compound	space group	case	theory	remark	result	experiment
SnGe3Se4	Pm, monoclinic	+1.5% uniaxial strain parallel to [010]	LDA	-	mean atomic volume 22.4 A^3/atom	-
Al4Sb3N	P-43m, cubic	in the Ga4Sb3N lattice	r2SCAN	without LO-TO splitting	highest-frequency Γ mode without LO–TO splitting 457 cm⁻¹	-
PdPt2Te3	Cmc2_1, orthorhombic	biaxially strained by -2% in the (001) plane	PBE	-	electronic density of states near the Fermi level (within about 0.4 eV) 0.523 states/eV per atom; avg. in-plane stress (+ = tension) -3.027 GPa	-
Hf3NbO8	Pmm2, orthorhombic	-2.25% uniaxial strain parallel to [001]	LDA	doubtful	electronic density of states near the Fermi level (within about 0.4 eV) 0.306 states/eV per atom	-
InGaAs2	P1, triclinic	-	PBE+D3	doubtful: it includes the strain energy of another functional's geometry	ΔE vs. C2 order 0.387 meV atom⁻¹	-
Ce3TaO6Cl3	P63/m	-	PBEsol	-	largest local magnetic moment (spin contribution) 0.660 Bohr magnetons	-
Cs6CdZnCl10	I-42m	-	PBE	-	calculated VBM–CBM gap 3.94 eV	-
Na5LiS6	Amm2, orthorhombic	-2.25% (001) biaxial strain, out-of-plane dimension fixed	LDA	-	directional harmonic mean hole mass ⟨1/m_h*⟩⁻¹ 0.915 m₀	-
Pb2SSe	-	sheet	HSE06	doubtful	CBM depth below vacuum 2.80 eV	-
cubic hafnium oxide	-	-	HSE06@PBE	-	calculated smallest direct gap 5.643 eV	HfO2 (monoclinic, P21/c): smallest direct gap = 5.61 eV (powder, 300 K, diffuse reflectance)
CuBr (copper(I) bromide)	P6_3mc, hexagonal	in the CuCl lattice	PBE	-	calculated smallest direct gap 0.752 eV	unstrained CuBr (F-43m): band gap = 2.94 eV (298 K)
Ge7Si	P3m1	-2.25% uniaxial strain along [11-20]	r2SCAN	-	calculated VBM–CBM gap 0.25 eV	-
Ni (nickel)	-	-	PBE	-	Θ_D (elastic) 493.9 K	Debye temperature = 450 K (low-temperature value)
SnGe	P-3m1, trigonal	-	r2SCAN	-	lattice parameter along the a axis 4.325 angstrom; unit-cell parameter c 14.20 angstrom; crystallographic density D_x 5.525 g/cm^3; nearest-neighbor distance averaged over all atoms 2.603 angstrom	-
Bi2S3 (bismuth sulfide)	Pnma, orthorhombic	-2% uniaxial strain parallel to [010]	LDA	-	directional harmonic mean hole mass ⟨1/m_h*⟩⁻¹ 1.406 m₀	-
Sb4S2TeSeI4	Pm, monoclinic	+2.4% [010]/[100] shear strain	PET-MAD-S 1.6+D3(BJ) (machine-learned potential)	-	elastic strain energy 0.362 meV atom⁻¹; tangential stress 0.161 GPa	-
GeSn4C5	R3m, rhombohedral	-	PET-OMAD-S (machine-learned potential)	without LO-TO splitting	highest-frequency Γ mode without LO–TO splitting 1217 cm⁻¹	-
Ge3Si	P3m1, trigonal	biaxially strained by +1.2% in the (0001) plane	GFN1-xTB (tight binding)	-	elastic strain energy 3.234 meV atom⁻¹; avg. in-plane stress (+ = tension) 1.785 GPa	-
Zr3VC4	Pm-3m	-	PBEsol	-	electronic density of states near the Fermi level (within about 0.2 eV) 0.340 states/eV per atom; arithmetic mean of the Voigt and Reuss shear moduli 172.8 GPa; modulus of elasticity (Hill average) 419.4 GPa; C11 511.6 GPa; C12 110.5 GPa; C44 156.4 GPa	-
chalcopyrite copper gallium diselenide	I-42d, tetragonal	-	HSE06	-	calculated smallest direct gap 1.148 eV	band gap = 1.67 eV (chalcopyrite)
GeSiO4	P21/c	-	PBE	-	mean atomic volume 8.9 A^3/atom	-
Cd5SeTe4	R3m	+0.8% biaxial strain in the (0001) plane	bond-order (force field)	-	mean atomic volume 33.0 A^3/atom	-
TaTiV2O8	Cm	-1% biaxial strain in the (001) plane	PBEsol	-	distance from oxygen to the furthest atom in its first coordination sphere 2.200 angstrom; (001) out-of-plane strain 0.810 %	-
Sc2InGa3N6	Cm, monoclinic	-	LDA	-	calculated VBM–CBM gap 1.15 eV	-